{"compound": "LuBi2O4Cl", "space_group": "P4/mmm", "system": "-1% biaxial strain in the (001) plane", "method": "PBEsol+D3", "calculated E_gap [eV]": 1.18}
{"compound": "hexagonal ordered Na0.5Li0.5S", "space_group": "P-6m2, hexagonal", "method": "GGA-PBE", "mean atomic volume [Å³/atom]": 19.8}
{"compound": "cassiterite (stannic oxide)", "system": "-2% biaxial strain parallel to (001)", "method": "WC", "calculated E_gap [eV]": 0.70, "lab value": "unstrained SnO2 (rutile, P42/mnm): band gap = 3.5 eV"}
{"compound": "rhombohedral ordered Sn0.3Si0.7", "space_group": "R3m, rhombohedral", "method": "GFN1-xTB (tight binding)", "Voigt–Reuss–Hill shear modulus [GPa]": 29.34, "Hill-averaged Young's modulus [GPa]": 76.53, "elastic stiffness constant C11 [GPa]": 102.1, "elastic stiffness constant C12 [GPa]": 41.05, "elastic stiffness constant C13 [GPa]": 42.29, "elastic stiffness constant C33 [GPa]": 135.6}
{"compound": "iridarsenite (IrAs2)", "space_group": "P21/c", "method": "GGA-PBEsol", "mean atomic volume [Å³/atom]": 17.5, "lab value": "volume = 17.34 Å³/atom (diffraction)"}
{"compound": "orthorhombic HfTiV2O8", "space_group": "Cmm2, orthorhombic", "method": "r²SCAN", "ΔHf [eV atom⁻¹]": -3.11}
{"compound": "monoclinic SnHf2SiO8", "space_group": "Pm, monoclinic", "method": "r²SCAN", "a-axis length [Å]": 4.625, "b-axis length [Å]": 3.104, "unit-cell edge length c [Å]": 9.331, "theoretical density [g/cm^3]": 7.835, "mean nearest-neighbour distance [Å]": 1.944, "β (conventional cell) [degrees]": 91.21}
{"compound": "InNbO4", "space_group": "Cmmm", "method": "GGA-PBEsol", "calculated lowest direct bandgap [eV]": 2.028}
{"compound": "monoclinic ScAlSi2O7", "space_group": "C2, monoclinic", "method": "PBE0", "calculated E_gap [eV]": 7.48}
{"compound": "rock-salt magnesium selenide", "method": "SCAN", "CBM effective mass [m_0]": 0.30}
{"compound": "rhombohedral Zr2Ti2VN5", "space_group": "R-3m, rhombohedral", "system": "-1.6% biaxial strain parallel to (0001)", "method": "SevenNet-0 (machine-learned potential)", "mean atomic volume [Å³/atom]": 10.5}
{"compound": "monoclinic ordered Sn0.5Ge0.5", "space_group": "C2/m, monoclinic", "system": "+1.5% biaxial strain parallel to (001)", "method": "optB86b-vdW", "mean atomic volume [Å³/atom]": 24.0}
{"compound": "orthorhombic LiBiZr2Se6", "space_group": "Pmm2, orthorhombic", "method": "GGA-PBEsol", "remark": "doubtful", "hole effective mass (harmonic mean over directions) [m_0]": 0.632}
{"compound": "monoclinic ordered Zr0.25Ti0.75Si", "space_group": "Pm, monoclinic", "system": "+1.5% equibiaxial strain in (001), other strain components zero", "method": "GGA-PBEsol", "density of electronic states g(E) within roughly 0.2 eV on either side of the Fermi level [states/eV per atom]": 0.312, "strain energy [meV per atom]": 7.375, "mean in-plane stress (negative in compression) [GPa]": 5.237}
{"compound": "monoclinic Cd4Bi6ICl", "space_group": "C2, monoclinic", "method": "GGA-PBE", "mean atomic volume [Å³/atom]": 37.3}
{"compound": "cubic K3TeF", "space_group": "Pm-3m, cubic", "system": "+1.2% biaxial strain parallel to (001)", "method": "TASK", "calculated lowest direct bandgap [eV]": 5.115}
{"compound": "ordered W0.5Mo0.5Se2", "system": "2D sheet, uniaxial strain of +1.5% parallel to the shortest primitive vector", "method": "GGA-PBE", "CBM effective mass [m_0]": 0.43}
{"compound": "MoSSe", "system": "2D sheet, in-plane εxx = εyy = +1%", "method": "PBE0@PBE", "IP [eV]": 6.17}
{"compound": "trigonal Al2NP", "space_group": "P3m1, trigonal", "system": "P = 5 GPa", "method": "GGA-PBE", "mean atomic volume [Å³/atom]": 14.7}
{"compound": "hexagonal LiAuSe", "space_group": "P6_3/mmc, hexagonal", "system": "in the unit cell of LiAuTe", "method": "GGA-PBEsol", "mean nearest-neighbour distance [Å]": 2.861, "⟨dNN⟩ (Se site, 3-fold coordination) [Å]": 2.668}
{"compound": "orthorhombic MnFePtNi", "space_group": "Pmmm, orthorhombic", "method": "GGA-PBEsol", "a-axis length [Å]": 3.646, "b-axis length [Å]": 3.666, "unit-cell edge length c [Å]": 3.690, "theoretical density [g/cm^3]": 12.27, "mean nearest-neighbour distance [Å]": 2.585, "distance from nickel to the closest atom in its first coordination shell [Å]": 2.585}
{"compound": "trigonal In4TeSeS2", "space_group": "P3m1, trigonal", "method": "r2SCAN+D3(BJ)", "mean atomic volume [Å³/atom]": 29.4}
{"compound": "trigonal AuTlAsCl", "space_group": "P3m1, trigonal", "method": "rev-vdW-DF2", "theoretical density [g/cm^3]": 6.785, "mean nearest-neighbour distance [Å]": 2.683, "a-axis length [Å]": 4.295, "unit-cell edge length c [Å]": 7.841, "⟨dNN⟩ (Tl site, 4-fold coordination) [Å]": 2.919}
{"compound": "tetragonal MgPbBi2", "space_group": "P4/mmm, tetragonal", "system": "+2.4% biaxial strain parallel to (001)", "method": "PW91", "density of electronic states g(E) within roughly 0.2 eV on either side of the Fermi level [states/eV per atom]": 0.486}